First-principles data

Crystal, Space group, System, Functional, Remark, Net magnetic moment [μB per atom], experimental value
AlCoCuRu, #99, +1.5% shear strain between [001] and [110], DFT-r2SCAN, -, 0.55, -
FeMn, #65, -1.2% biaxial strain in the (010) plane, DFT-PBEsol, doubtful, 0.00, -
Al6Co4IrNi, #99, -, DFT-HSE06, -, 0.25, -
Co4CuZr, #216, spins parallel, DFT-HSE06, -, 0.99, -
FeBr2, C2/m, -, r2SCAN+rVV10, not the ground state, 0.00, "FeBr2 (P-3m1): saturation moment per atom = 1.416 μB (in a saturating field, 4.2 K, magnetization above the metamagnetic transition at 3.15 T)"
BiEu2Sb2, #71, +1% uniaxial strain along [010], DFT-PBEsol, -, 2.71, -
Co2GaIr2Mn2Si, #115, -0.75% biaxial strain in the (001) plane, DFT-PBEsol, -, 1.13, -
Heusler AlCo2Nb, #225, -, AM05+SOC, -, 0.49, saturation moment per atom = 0.338 μB (at 4.2 or 5 K)
RaMoF6, R-3m, +1% biaxial strain in the (11-20) plane, mBEEF, -, 0.25, -
Rh3Pt2Ni, P3m1, -, DFT-r2SCAN, not the ground state, 0.78, -
BiBrNdO4Sb, #139, -, DFT-PBEsol, -, 0.37, -
MnO6ReSr2, #225, at 4 GPa, BEEF-vdW, doubtful, 0.20, "MnO6ReSr2 (double perovskite, P21/c) at ambient pressure: saturation moment per atom = 0.28 μB (4.2 K, at 5 T)"
BaNiO8Te2, #148, spins up-up-down, DFT-r2SCAN, -, 0.06, -
CaMnO2, #59, at 2 GPa, HSEsol, -, 1.25, -
ClOV, -, "atomically thin sheet, +2.4% biaxial strain in its plane", DFT-PBEsol, -, 0.67, -
AsNpTe, #129, -, OFR2, -, 1.18, -
Cl6Li2MnPb, #2, spins up-up-down, PBEsol+U, -, 0.17, -
SrVAlS4, P4/nbm, -, DFT-HSE06, -, 0.29, -
Co3MoPt3Ti, #115, -, vdW-DF2, -, 0.36, -
Li2MnSe4Zr, #10, spins ferromagnetic, DFT-r2SCAN, -, 0.62, -
O6OsRhSr2, #148, -, HSEsol, -, 0.30, -
Dy2O3, #164, on the lattice of Pm2O3, DFT-HSE06, -, 2.00, -
CCoCrFeY, #47, -, optPBE-vdW, -, 0.36, -
AuSb2U, #129, "+3% biaxial strain in the (001) plane, other dimensions held", SOGGA, -, 0.00, "unstrained AuSb2U (P4/nmm): saturation moment per atom = 0.2 μB (1.9 K, spontaneous magnetization)"
BrCs2F6Fe, #139, +1.2% uniaxial strain along [110], DFT-r2SCAN, -, 0.50, -
Ni2NpSi2, #139, -, DFT (LDA), -, 0.00, -
Ca2CuFe2, #71, -, PBEsol+SOC, not the ground state, 0.85, -
AlCu2FeO4, #164, -, DFT-r2SCAN, "doubtful: the run may have ended in a false, metastable or unconverged electronic or spin state", 0.33, -
CuMnGaS3, P1, spins up-up-down-down, TPSSh, -, 0.00, -
Co7Fe2Ni3, #8, -, DFT-r2SCAN, -, 1.70, -
Co7FeSnTa3, #160, at 3 GPa, DFT-r2SCAN, -, 0.86, -
Co3HgZn2Zr3, #38, "-4.5% biaxial strain in the (001) plane, other dimensions held", DFT-r2SCAN, -, 0.20, -